Calculated properties

Within PET-OMAD-S (machine-learned potential), As1 B1 In1 N1 (R3m, No. 160) is found to have a G_VRH of 61.11 GPa, a Hill-averaged Young's modulus of 156.0 GPa, a C11 of 211.0 GPa, a C12 of 66.73 GPa, a C13 of 55.38 GPa and a C33 of 273.8 GPa. Cu2 Ga1 In1 Te4 (I-4, No. 82) was studied in PET-OMAD-S (machine-learned potential), where its G_VRH equals 20.34 GPa, its Hill-averaged Young's modulus equals 53.77 GPa, its highest Γ-point phonon frequency of the simulation cell equals 192.6 cm^-1, its alloy formation enthalpy from the I-42d parent compounds CuInTe₂ and CuGaTe₂ equals 3.583 meV per atom, its νH equals 0.322 and its longitudinal wave speed cL in a polycrystal equals 3.586 km/s. Within SevenNet-0 (machine-learned potential), C2 Hf1 V1 W1 (R3m, No. 160) is found to have a G_VRH of 81.96 GPa, a Hill-averaged Young's modulus of 223.1 GPa, a C11 of 368.1 GPa, a C12 of 183.9 GPa, a C13 of 221.6 GPa and a C33 of 438.2 GPa. wurtzite InP (P63mc) was studied in DFT (PBEsol), where its G_VRH equals 31.57 GPa, its Hill-averaged Young's modulus equals 81.75 GPa, its C11 equals 111.6 GPa, its C12 equals 48.48 GPa and its C13 equals 36.93 GPa. In the lab, InP (zincblende, F-43m) shows a shear modulus of 36.5 GPa (isotropic polycrystal average) and a Young's modulus of 93.8 GPa (isotropic polycrystal average). Within PET-OMAD-S (machine-learned potential), Heusler LiIrGa₂ (at 9 GPa) is found to have a G_VRH of 38.12 GPa, a Hill-averaged Young's modulus of 106.5 GPa, a C11 of 180.4 GPa, a C12 of 166.2 GPa, a C44 of 95.60 GPa and a νH of 0.396. Within PET-OMAD-S (machine-learned potential), sperrylite (platinum diarsenide) is found to have a G_VRH of 76.95 GPa, a Hill-averaged Young's modulus of 195.7 GPa, a C11 of 274.5 GPa, a C12 of 76.67 GPa, a C44 of 65.00 GPa and a νH of 0.271. Within DFT (PBEsol), ZnO (F-43m) is found to have a G_VRH of 38.86 GPa, a Hill-averaged Young's modulus of 107.1 GPa, a C11 of 171.9 GPa, a C12 of 134.4 GPa and a C44 of 62.99 GPa. Experiment gives ZnO (P63mc) a Young's modulus of 123 GPa. Experiment gives ZnO (hexagonal, P63mc) a shear modulus of 45 GPa (polycrystal, 293 K). Within MACE-MPA-0 (machine-learned potential), NiAs-type NiTe (P63/mmc) is found to have a G_VRH of 35.33 GPa, a Hill-averaged Young's modulus of 94.08 GPa, a C11 of 145.7 GPa, a C12 of 79.51 GPa, a C13 of 62.78 GPa and a C33 of 137.8 GPa. Within DFT (PBEsol), silver aluminum telluride (I-42d, No. 122) is found to have a G_VRH of 17.55 GPa, a Hill-averaged Young's modulus of 47.15 GPa, a C11 of 66.17 GPa, a C12 of 42.30 GPa and a C13 of 42.97 GPa. Within PET-MAD-S 1.6 (machine-learned potential), As1 Cs1 Sn1 (P6₃mc, No. 186) is found to have a G_VRH of 14.38 GPa, a Hill-averaged Young's modulus of 35.66 GPa, a C11 of 39.58 GPa, a C12 of 14.99 GPa, a C13 of 13.03 GPa and a C33 of 44.46 GPa. zincblende zinc sulfide was studied in DFT (PBEsol), where its G_VRH equals 34.53 GPa, its Hill-averaged Young's modulus equals 90.43 GPa, its C11 equals 106.8 GPa, its C12 equals 65.37 GPa, its C44 equals 48.65 GPa and its νH equals 0.310. In the lab, it shows a shear modulus of 32.3 GPa (sphalerite, isotropic polycrystalline average), a Young's modulus of 75 GPa (zincblende), a C11 of 103.2 GPa (zincblende, 293 K, resonance method), a C12 of 65 GPa (sphalerite, single crystal, 298 K), a C44 of 46.13 GPa (cubic, single crystal, 298 K, constant E) and a Poisson's ratio of 0.29 (sphalerite, CVD material). Cd1 F6 Pd1 (R-3, No. 148) was studied in PET-OMAD-S (machine-learned potential), where its G_VRH equals 16.18 GPa, its Hill-averaged Young's modulus equals 40.78 GPa, its C11 equals 43.54 GPa, its C12 equals 8.02 GPa, its C13 equals 28.06 GPa and its C33 equals 63.66 GPa. Pb2 S1 Se1 (P3m1, No. 156) was studied in DFT (PBEsol), where its G_VRH equals 22.97 GPa, its Hill-averaged Young's modulus equals 57.54 GPa, its C11 equals 64.38 GPa, its C12 equals 31.06 GPa, its C13 equals 25.72 GPa and its C33 equals 56.72 GPa. Cd2 Mg1 Se3 (P3m1, No. 156) was studied in DFT (PBEsol), where its G_VRH equals 15.21 GPa, its Hill-averaged Young's modulus equals 41.46 GPa, its C11 equals 76.18 GPa, its C12 equals 40.85 GPa and its C13 equals 35.58 GPa. Within DFT (PBEsol), wurtzite ZnSe (P63mc) is found to have a G_VRH of 27.96 GPa, a Hill-averaged Young's modulus of 73.40 GPa, a C11 of 104.9 GPa, a C12 of 50.29 GPa and a C13 of 38.29 GPa. Measurements on ZnSe (F-43m) find a shear modulus of 29.1 GPa. Measurements on ZnSe (zincblende, F-43m) find a Young's modulus of 67 GPa. Within MACE-MPA-0 (machine-learned potential), Ag3 Ti1 (P4/mmm, No. 123) is found to have a G_VRH of 25.53 GPa, a Hill-averaged Young's modulus of 69.99 GPa, a C11 of 128.0 GPa, a C12 of 54.47 GPa, a C13 of 83.37 GPa and a C33 of 120.0 GPa. As1 In2 P1 (P-4m2, No. 115) was studied in DFT (PBEsol), where its G_VRH equals 28.74 GPa, its Hill-averaged Young's modulus equals 74.49 GPa, its C11 equals 105.6 GPa, its C12 equals 28.89 GPa, its C13 equals 48.31 GPa and its C33 equals 85.64 GPa. Ni4 Sn4 Ti3 Zr1 (P-43m, No. 215) was studied in PET-OMAD-S (machine-learned potential), where its G_VRH equals 69.19 GPa, its Hill-averaged Young's modulus equals 175.9 GPa, its highest Γ-point phonon frequency of the simulation cell equals 264.8 cm^-1, its alloy formation enthalpy from the F-43m parent compounds TiNiSn and ZrNiSn equals 12.67 meV per atom, its νH equals 0.271 and its longitudinal wave speed cL in a polycrystal equals 5.403 km/s. Experiment gives Ti0.75Zr0.25NiSn (alloy, half-Heusler, F-43m) a shear modulus of 70.2 GPa (isotropic polycrystal, printed as c44, RUS), a Young's modulus of 178.2 GPa (polycrystal, RUS) and a Poisson's ratio of 0.268 (polycrystal, hot-pressed). Within DFT-LDA, Se4 Sn1 Zr1 (I-4, No. 82) is found to have a G_VRH of 7.85 GPa, a Hill-averaged Young's modulus of 20.91 GPa, a C11 of 25.28 GPa, a C12 of 14.31 GPa and a C13 of 19.86 GPa. Ta1 V1 (Pm-3m, No. 221) was studied in PET-OMAD-S (machine-learned potential), where its G_VRH equals 25.06 GPa, its Hill-averaged Young's modulus equals 71.66 GPa, its highest Γ-point phonon frequency of the simulation cell equals 237.9 cm^-1, its ΔE_mix vs. Im-3m V and Im-3m Ta equals 16.88 meV per atom, its νH equals 0.430 and its longitudinal wave speed cL in a polycrystal equals 4.021 km/s. AlB2-type hafnium diboride (P6/mmm, No. 191) was studied in PET-OMAD-S (machine-learned potential), where its G_VRH equals 207.8 GPa, its Hill-averaged Young's modulus equals 477.1 GPa, its C11 equals 538.1 GPa, its C12 equals 47.72 GPa, its C13 equals 127.1 GPa and its C33 equals 364.3 GPa. In the lab, HfB2 (P6/mmm) shows a shear modulus of 228 GPa and a Young's modulus of 500 GPa (298 K). Within DFT (PBEsol), CuAu-ordered Ga₂PAs (-3% biaxial strain in the (001) plane) is found to have a G_VRH of 48.14 GPa, a Hill-averaged Young's modulus of 122.7 GPa, a C11 of 171.6 GPa, a C12 of 35.98 GPa and a C13 of 63.34 GPa. Within DFT (PBEsol), As2 B1 Ga1 (P-4m2, No. 115) (-2.4% biaxial strain in the (001) plane) is found to have a G_VRH of 68.80 GPa, a Hill-averaged Young's modulus of 171.0 GPa, a C11 of 223.6 GPa, a C12 of 34.83 GPa, a C13 of 68.00 GPa and a C33 of 207.6 GPa. Within PET-OMAD-S (machine-learned potential), hexagonal lanthanum oxide (P-3m1, No. 164) (at 2 GPa) (remark: doubtful: it relaxed to a cell whose proportions differ from the given one's by over 8%) is found to have a G_VRH of 63.84 GPa, a Hill-averaged Young's modulus of 160.2 GPa, a C11 of 358.5 GPa, a C12 of 59.44 GPa, a C13 of 54.83 GPa and a C33 of 99.26 GPa. Within PET-OMAD-S (machine-learned potential), Al2 B1 P3 (P3m1, No. 156) is found to have a G_VRH of 51.63 GPa, a Hill-averaged Young's modulus of 131.6 GPa, a C11 of 159.5 GPa, a C12 of 58.09 GPa, a C13 of 55.70 GPa and a C33 of 223.5 GPa. Within PET-MAD-S 1.6 (machine-learned potential), N4 Nb1 Ti1 Zr2 (P-6m2, No. 187) is found to have a G_VRH of 177.8 GPa, a Hill-averaged Young's modulus of 427.6 GPa, a C11 of 487.8 GPa, a C12 of 122.2 GPa, a C13 of 91.78 GPa and a C33 of 571.9 GPa. Pb3 Se4 Sn1 (Pm-3m, No. 221) was studied in DFT (PBEsol), where its G_VRH equals 29.72 GPa, its Hill-averaged Young's modulus equals 75.48 GPa, its highest Γ-point phonon frequency of the simulation cell equals 98.19 cm^-1, its νH equals 0.270, its longitudinal wave speed cL in a polycrystal equals 3.467 km/s and its polycrystalline transverse sound velocity equals 1.946 km/s. Within PET-OMAD-S (machine-learned potential), Zr3TiC4 (Pm-3m) is found to have a G_VRH of 145.4 GPa, a Hill-averaged Young's modulus of 356.4 GPa, a highest Γ-point phonon frequency of the simulation cell of 564.5 cm^-1, an alloy formation enthalpy from the Fm-3m parent compounds ZrC and TiC of 66.79 meV per atom, a νH of 0.225 and a longitudinal wave speed cL in a polycrystal of 8.038 km/s. Within PET-OMAD-S (machine-learned potential), B6 Ti1 Zr2 (R-3m, No. 166) is found to have a G_VRH of 211.9 GPa, a Hill-averaged Young's modulus of 485.4 GPa, a highest Γ-point phonon frequency of the simulation cell of 809.4 cm^-1, an alloy formation enthalpy from the P6/mmm parent compounds TiB₂ and ZrB₂ of 33.28 meV per atom, a νH of 0.145 and a longitudinal wave speed cL in a polycrystal of 9.468 km/s. cubic cadmium sulfide (F-43m, No. 216) was studied in Stillinger-Weber (force field), where its G_VRH equals 41.66 GPa, its Hill-averaged Young's modulus equals 101.8 GPa, its C11 equals 108.0 GPa, its C12 equals 37.56 GPa, its C44 equals 46.58 GPa and its νH equals 0.222. In the lab, CdS (P63mc) shows a Poisson's ratio of 0.38. In the lab, CdS (hexagonal, P63mc) shows a shear modulus of 15 GPa (293 K, polycrystal average from single-crystal data) and a Young's modulus of 42 GPa (293 K, polycrystal average from single-crystal data). wulfenite (lead molybdate) was studied in PET-OMAD-S (machine-learned potential), where its G_VRH equals 24.62 GPa, its Hill-averaged Young's modulus equals 66.10 GPa, its C11 equals 107.1 GPa, its C12 equals 67.07 GPa, its C13 equals 50.11 GPa and its C33 equals 88.76 GPa. When it is measured, the shear modulus is 24 GPa, the Young's modulus is 66 GPa, the C11 is 109.2 GPa (single crystal), the C12 is 61.9 GPa (single crystal), the C13 is 50.7 GPa (experiment of Gabrielyan 1975) and the C33 is 92 GPa (ultrasound velocities). Within DFT (PBEsol), lonsdaleite (carbon) is found to have a G_VRH of 533.5 GPa, a Hill-averaged Young's modulus of 1148 GPa, a C11 of 1218 GPa, a C12 of 107.6 GPa and a C13 of 17.20 GPa. Experimentally, C (diamond, Fd-3m) has a shear modulus of 540 GPa (298 K, polycrystalline average) and a Young's modulus of 1000 GPa.